Simulation summary

formula; space group; system; method; remark; result; experimental value
Cu2Ga2SeTe3; C2; Pb substituting for Ga, 1 in 8; GGA-PBEsol; -; substitution energy 1.14 eV; -
MgSc2Au4In; R-3m, rhombohedral; (11-20) surface plane, 9.4 Å slab; GGA-PBEsol; -; calculated Eg 0.00 eV; -
InAlS2; C2/m; Cl substituting for S (2-fold site), 1 in 16; r²SCAN; -; density of electronic states g(E) within roughly 0.4 eV on either side of the Fermi level 0.053 states/eV per atom; -
Cs4RbCuSb2; R-3m, rhombohedral; (11-20) surface plane, 12.7 Å slab; r2SCAN+rVV10; -; VBM depth below vacuum 2.07 eV; -
Mg3AlB8; P6/mmm; neutral Al vacancy, 48-atom cell, from the pure elements; MS2; doubtful: it includes the strain energy of another functional's geometry; formation energy 1.85 eV; -
ZrNi2Sn; P63/mmc, hexagonal; -; r²SCAN; -; average volume per atom 15.8 Å³/atom; ZrNi2Sn (Fm-3m): volume 15.38 Å³/atom (diffraction)
Ag6InGa8; R-3, rhombohedral; neutral vacant silver site, relative to the pure elements, supercell of 30 atoms; r²SCAN; -; formation energy 0.36 eV; -
Pb3SnSe4; I4/mmm, tetragonal; neutral vacant selenium site (next to 5 Pb and 1 Sn), relative to the pure elements, supercell of 32 atoms; MACE-MPA-0 (machine-learned potential); -; formation energy 1.94 eV; -
AgCu3; P4/nmm; -; GGA-PBEsol; -; average volume per atom 12.7 Å³/atom; -
ScFe4P2; P42/mnm, tetragonal; (001) surface plane, 5.3 Å slab; r²SCAN; doubtful; specific surface energy 1.90 J/m2; -
Pb6Se2SBr6; C2/m, monoclinic; -; r2SCAN+rVV10; -; E_f -1.00 eV/atom; -
Cd2Zn3O5; R-3m; -; HSE; -; "calculated largest spacing between adjacent energy levels near the Fermi level 1.696 eV; calculated HOMO-LUMO energy gap ΔEHL 1.696 eV"; Cd0.4Zn0.6O (alloy, wurtzite, P63mc): optical gap 2.95 eV (direct, electrodeposited polycrystalline film, optical transmission)
Sc4TiSb5; I4/mmm, tetragonal; -; PET-OMat-S (machine-learned potential); without LO-TO splitting; highest-frequency Γ mode without LO–TO splitting 220 cm-1; -
hexagonal perovskite RbCoCl3; P63/mmc; (11-20) surface, 13.8 Å film; HSE; doubtful: the cell's symmetry or starting geometry may have kept it from a lower structure; electron affinity 3.35 eV; -
Ti4MoIr3; Fmmm, orthorhombic; -; PBEsol+DMFT; -; "maximum long-time d-shell magnetic moment in the paramagnetic phase 0.057 Bohr magnetons; maximum short-time (τ = 0) d-shell moment 1.690 Bohr magnetons; quasiparticle mass enhancement 1.076"; -
Zr3Ti2N5; Immm; (010) surface, 6.7 Å film; SOGGA; doubtful; density of electronic states g(E) within roughly 0.2 eV on either side of the Fermi level 0.446 states/eV per atom; -
Sr6AuN; C2/m, monoclinic; sulfur incorporated on the nitrogen sublattice, 1 of 4 replaced; HISS; -; density of electronic states g(E) within roughly 0.4 eV on either side of the Fermi level 0.630 states/eV per atom; -
Y3PdIn2Al3; P-62m; (10-10) surface, 18.5 Å film; HSE; -; calculated Eg 0.00 eV; -
MgIr8; I4/mmm, tetragonal; -; GGA-PBEsol; -; "density of electronic states g(E) within roughly 0.2 eV on either side of the Fermi level 0.968 states/eV per atom; polycrystalline shear modulus in the Voigt-Reuss-Hill approximation 185.4 GPa; Hill Young's modulus EH 464.9 GPa; second-order elastic constant C11 567.1 GPa; second-order elastic constant C12 161.1 GPa; second-order elastic constant C13 208.1 GPa"; -
In3GaTe3S; Cm, monoclinic; neutral gallium antisite on the sulfur site, relative to the pure elements, supercell of 32 atoms; LDA; doubtful: it includes the strain energy of another functional's geometry; formation energy 1.70 eV; -
CuSn2GaO4; C2/m, monoclinic; neutral vacant oxygen site (next to 1 Cu, 2 Ga and 1 Sn), relative to the pure elements, supercell of 32 atoms; r2SCAN+D3(BJ)-ATM; -; formation energy 4.51 eV; -
Ti3Ru2Sn3; P-62m; neutral Ru-on-Ti antisite, 24-atom cell; v2-sregTM; -; density of electronic states g(E) within roughly 0.4 eV on either side of the Fermi level 0.632 states/eV per atom; -
ordered HfS0.5Se1.5; P21/m, monoclinic; 2D form, 2 ML; LDA; -; electron affinity 5.31 eV; -
silver tetrabromomercurate (Ag2HgBr4); I-42m, tetragonal; (101) surface plane, 10.7 Å slab; TASK; -; electron affinity 4.44 eV; -